DFT results

Ti2SrBaO6 (I4mm) (-2% uniaxial strain along [100]) was studied in GGA-PBEsol, where its calculated smallest valence-to-conduction band gap at the same k-point equals 1.807 eV. Experiment gives Ti2SrBaO6 (alloy, Pm-3m) a smallest direct gap of 3.96 eV (film, optical transmittance).

Within GW (G0W0 from PBE), cubic NbKO3 (on the lattice of AgNbO3) is found to have a calculated smallest valence-to-conduction band gap at the same k-point of 3.276 eV.

Within r²SCAN, fluoroperovskite CaCsF3 (+1.12% shear strain between [110] and [001]) is found to have a calculated smallest valence-to-conduction band gap at the same k-point of 8.076 eV.

A free-standing 2D crystal of PtHfSe4 was studied in HSEsol, where its calculated smallest valence-to-conduction band gap at the same k-point equals 1.563 eV.

Within r²SCANh, anatase (TiO2) is found to have a calculated smallest valence-to-conduction band gap at the same k-point of 3.729 eV. When it is measured, the smallest direct gap is 3.98 eV (anatase, experiment quoted from earlier work).

Within GGA-PBE, ZnPdP4 (Pc) is found to have a calculated smallest valence-to-conduction band gap at the same k-point of 0.849 eV.

YRbTe2 (P6_3/mmc) was studied in HSEsol, where its calculated smallest valence-to-conduction band gap at the same k-point equals 2.863 eV.

BaPbTi2O6 (P4mm) was studied in HSE03, where its calculated smallest valence-to-conduction band gap at the same k-point equals 3.458 eV.